{"compound": "intermetallic Rh3Ni2CuAl6", "space_group": "C2/m, monoclinic", "method": "r²SCAN", "a-axis length [Å]": 8.330, "b-axis length [Å]": 5.893, "c-axis length [Å]": 6.604}
{"compound": "intermetallic Ru2Rh", "space_group": "P-3m1, trigonal", "system": "neutral Ru(Rh), Rh-rich case, periodic cell with 54 atoms", "method": "SevenNet-0 (machine-learned potential)", "defect formation enthalpy ΔHf [eV]": -0.42}
{"compound": "Zn2Cd5Se3Te4", "space_group": "R3m, rhombohedral", "system": "Sb(Se) (site 2 of 3), 1 out of 9", "method": "M06-SX", "remark": "doubtful", "total spin magnetic moment of the cell [Bohr magnetons]": 0.000, "maximum spin magnetic moment on a single atom [Bohr magnetons]": 0.082}
{"compound": "cubic titanium trialuminide", "system": "Cd(Ti), 1 out of 8", "method": "HSE06", "mean density of states in a window of roughly ±0.4 eV centred on EF [states/eV per atom]": 0.410}
{"compound": "copper bismuth oxide (CuBi3O6)", "space_group": "P2/m, monoclinic", "system": "(110) surface plane, slab thickness = 12.6 Å", "method": "vdW-DF2", "ionisation energy [eV]": 5.41}
{"compound": "intermetallic Au2Ag7Ga2 (110)", "space_group": "C2/m, monoclinic", "system": "slab thickness = 4.6 Å", "method": "r²SCAN", "remark": "doubtful: it includes the strain energy of another functional's geometry", "surface formation energy [J/m²]": 0.84}
{"compound": "Zr2Si (dizirconium silicide)", "space_group": "I4/mcm, tetragonal", "system": "Na(Si), x_Na = 12.5%", "method": "HISS", "mean density of states in a window of roughly ±0.4 eV centred on EF [states/eV per atom]": 0.384}
{"compound": "CsTlSe2", "space_group": "I4/mcm", "method": "r²SCAN", "CBM effective mass [m_e]": 0.40}
{"compound": "intermetallic Mo6Ni7", "space_group": "R-3m, rhombohedral", "method": "r²SCAN", "a-axis length [Å]": 4.716, "c-axis length [Å]": 25.55, "density [g/cm3]": 9.988, "average distance from each atom to its closest neighbor [Å]": 2.455, "closest atom–atom distance [Å]": 2.348}
{"compound": "intermetallic Ag5Al2", "space_group": "I4/mmm, tetragonal", "method": "HSE06", "mean density of states in a window of roughly ±0.2 eV centred on EF [states/eV per atom]": 0.228}
{"compound": "A15 IrMo3", "system": "Pb(Ir), 1 out of 8", "method": "r²SCAN", "a-axis length [Å]": 4.991, "mean dopant–neighbour distance over the 12 closest atoms [Å]": 2.854, "relative change in volume per atom [%]": 1.460}
{"compound": "ordered Cd0.25Zn0.75O (100)", "space_group": "I-42m, tetragonal", "system": "slab thickness = 4.7 Å", "method": "HSEsol", "computed minimum direct energy gap [eV]": 1.140, "experiment": "Cd0.25Zn0.75O (alloy, P63mc): band gap 2.46 eV (film, near-band-edge luminescence)"}
{"compound": "intermetallic Zr2Co2Cu", "space_group": "P4/mbm, tetragonal", "method": "PET-OMat-S (machine-learned potential)", "remark": "without LO-TO splitting", "highest optical phonon frequency at Γ [cm-1]": 240}
{"compound": "SbBO3", "system": "Ti(Sb) in a sheet, 1 out of 6", "method": "LDA", "total spin magnetic moment of the cell [Bohr magnetons]": 1, "maximum spin magnetic moment on a single atom [Bohr magnetons]": 0.999}
{"compound": "intermetallic Nb2CuSn", "space_group": "P4/mmm, tetragonal", "system": "neutral v(Nb), 32-atom host supercell", "method": "optPBE-vdW", "mean density of states in a window of roughly ±0.4 eV centred on EF [states/eV per atom]": 0.576}
{"compound": "PdHF6", "space_group": "C2/m", "system": "neutral Pd vacancy, 32-atom cell", "method": "r2SCAN+D3(BJ)", "mean density of states in a window of roughly ±0.4 eV centred on EF [states/eV per atom]": 0.842}
{"compound": "intermetallic Ti3Nb (010)", "space_group": "Amm2, orthorhombic", "system": "slab thickness = 9.5 Å", "method": "HSE06", "work function Φ [eV]": 3.24}
{"compound": "intermetallic W2Ir9Pt", "space_group": "P4/mmm, tetragonal", "system": "neutral v(Ir) (site 1 of 4), 48-atom supercell, referenced to the pure elements", "method": "PET-MAD-S 1.6 (machine-learned potential)", "defect formation enthalpy ΔHf [eV]": 2.33}
{"compound": "Bi5Sb7", "space_group": "Cm", "system": "neutral Sb-on-Bi antisite (site 1 of 3), 36-atom cell, Bi-rich", "method": "MS0", "remark": "doubtful: it includes the strain energy of another functional's geometry", "defect formation enthalpy ΔHf [eV]": 0.00}
{"compound": "Sc2Te3 (scandium sesquitelluride)", "space_group": "Fddd, orthorhombic", "system": "(001) surface plane, slab thickness = 12.2 Å", "method": "LDA", "CBM depth below vacuum [eV]": 4.60}
{"compound": "CaB2SnO6", "space_group": "R-3, rhombohedral", "system": "neutral v(B), 40-atom host supercell", "method": "LDA", "total spin magnetic moment of the cell [Bohr magnetons]": 3, "maximum spin magnetic moment on a single atom [Bohr magnetons]": 0.877}
{"compound": "Fe4Co5", "space_group": "I4/mmm", "system": "(110) surface, 11.9 Å film", "method": "LDA", "remark": "doubtful: it includes the strain energy of another functional's geometry", "surface formation energy [J/m²]": 2.92}
{"compound": "ordered AlP0.8As0.2 (010)", "space_group": "Cm, monoclinic", "system": "slab thickness = 7.8 Å", "method": "r2SCAN+D4", "remark": "doubtful: it includes the strain energy of another functional's geometry", "surface formation energy [J/m²]": 1.09}
{"compound": "Fe2Te3Se", "space_group": "Pm", "system": "neutral Se vacancy, 24-atom cell, from the pure elements", "method": "MS1", "remark": "doubtful: it includes the strain energy of another functional's geometry", "defect formation enthalpy ΔHf [eV]": 3.17}
{"compound": "intermetallic FeCoNi", "system": "slab model of the (001) surface, roughly 11 angstroms thick, using the ordered phase's crystallographic axes, outermost iron atoms replaced by copper", "method": "HSE06", "mean density of states in a window of roughly ±0.2 eV centred on EF [states/eV per atom]": 0.289, "spin polarisation near the Fermi level [%]": -34.00, "maximum spin magnetic moment on a single atom [Bohr magnetons]": 3.183}
{"compound": "intermetallic SrZn2Al6", "space_group": "P4/mmm, tetragonal", "system": "Eu(Sr), 1 out of 4", "method": "PBEsol", "a-axis length [Å]": 4.084, "c-axis length [Å]": 9.798, "mean dopant–neighbour distance over the 16 closest atoms [Å]": 3.327, "relative change in volume per atom [%]": -0.780}
{"compound": "Au3Sn4", "space_group": "C2/m", "system": "(100) surface, 7.5 Å film", "method": "vdW-DF3-opt2", "work function Φ [eV]": 4.50}
{"compound": "intermetallic CaY2Al9", "space_group": "R-3m, rhombohedral", "system": "Lu(Y), 1 out of 8", "method": "LDA", "mean density of states in a window of roughly ±0.4 eV centred on EF [states/eV per atom]": 0.460}
{"compound": "intermetallic Ti2Pd2Ag", "space_group": "P4/mbm, tetragonal", "method": "optB88-vdW", "mean density of states in a window of roughly ±0.2 eV centred on EF [states/eV per atom]": 0.956}
{"compound": "SiS2 (silicon(IV) sulfide)", "system": "slab model of the (010) surface, ≈12 Å thick, S → Se substitution at the outermost S sites", "method": "LDA", "ionisation energy [eV]": 6.07}
{"compound": "CdSr2PAs (100)", "space_group": "Cmc2_1, orthorhombic", "system": "slab thickness = 8.7 Å", "method": "r2SCAN+D4", "surface formation energy [J/m²]": 1.03}
{"compound": "intermetallic PdAu2 (11-20)", "space_group": "R-3m, rhombohedral", "system": "slab thickness = 7.1 Å", "method": "EAM (force field)", "surface formation energy [J/m²]": 1.31}